DFT-PBEsol gives manganese mercury oxide (Mn4HgO5) [I4/m, tetragonal] (AFM, alternating (001) planes) a cell volume per atom of 11.6 A^3/atom.
When SiP (Cmc21) is measured, the volume is 20.64 Å³/atom (293 K, diffraction). DFT (LDA) gives SiP [R3m, rhombohedral] a cell volume per atom of 19.3 A^3/atom.
DFT-HSE06 gives barium hafnium selenide (Ba2HfSe4) [P21/m, monoclinic] a cell volume per atom of 33.8 A^3/atom.
PET-OMat-S (machine-learned potential) predicts that Cu3HgZn [C2/c] has a cell volume per atom of 14.3 A^3/atom.